Calculations on antimony(III) telluride (space group Immm) with PBE+D3(BJ) yield a formation enthalpy of -0.01 eV atom⁻¹. Measurements on Sb2Te3 (R-3m) find a formation enthalpy of -59.05 kJ/mol (powder, 298 K, EMF with glycerol electrolyte).
Calculations on K2NiO2 (space group I4/mmm) with PBE yield a net magnetic moment μ of 0.40 μB/atom.
Calculations on V2S3Se (space group P3m1) (on the lattice of Hf2S3Se) with vdW-DF-C09 yield a net magnetic moment μ of 0.35 μB/atom.
With PBEsol, we obtain for MnO6PdTi2 (space group R3) a volume of 10.7 A^3/atom.
With PBE+U, we obtain for CsFeO7Ta2 (space group Pmc21) a volume of 14.3 A^3/atom.
Calculations on ordered CdS0.5Se0.5 (space group P-4m2) (shear strain of +1.2% between the [100] and [001] directions) with PBEsol yield an E_strain of 0.279 meV per atom and a τ_shear of 0.288 GPa.
Calculations on an atomically thin sheet of zinc dichloride with HSEsol yield a calculated band gap Eg of 6.18 eV.
Calculations on Al5NiRh2 (space group Pmm2) with PBEsol yield a volume of 13.8 A^3/atom.
Calculations on InGaNAs (space group Pmm2) (-3% biaxial strain in the (100) plane, other dimensions held) with PBEsol (remark: doubtful) yield an E_strain of 24.59 meV per atom.
Calculations on Li3Os3PdO8 (space group R-3m) with r2SCAN yield a spin polarization P close to the Fermi level of -87.05 % and a maximum site-projected spin moment of 1.149 Bohr magnetons.
With MACE-MPA-0 (machine-learned potential), we obtain for rhombohedral boron carbide a volume of 7.4 A^3/atom.
Calculations on hexagonal Laves phase Be2V with PW91 (remark: doubtful) yield a DOS within ~0.4 eV of EF of 0.694 states/eV per atom.
With HSEsol, we obtain for a sheet of GeBi2Te4 (+1% biaxial strain in its plane) a calculated band gap Eg of 0.64 eV.
Calculations on CHf2N4Zr3 (space group R-3m) (biaxial ε∥ = -1%, (0001) plane) with r2SCAN yield a strain along the (0001) plane normal of 0.797 %.
With PBEsol, we obtain for ordered W0.5Mo0.5N (space group Imm2) (biaxial ε∥ = -1.6%, (010) plane) a DOS within ~0.2 eV of EF of 0.427 states/eV per atom, an E_strain of 12.43 meV per atom and a mean biaxial stress (tension positive) of -12.59 GPa.
Calculations on Ag2In (space group R-3m) with PBEsol yield a DOS within ~0.2 eV of EF of 0.310 states/eV per atom, a mean carrier speed at the Fermi energy of 11.52 10⁵ m/s, a polarization-averaged intraband plasma energy of 8.619 eV, an in-plane Drude plasma frequency of 8.789 eV, a ħω_p,c of 8.268 eV and an orientation-averaged ρλ product of 8.657 10⁻¹⁶ Ω m².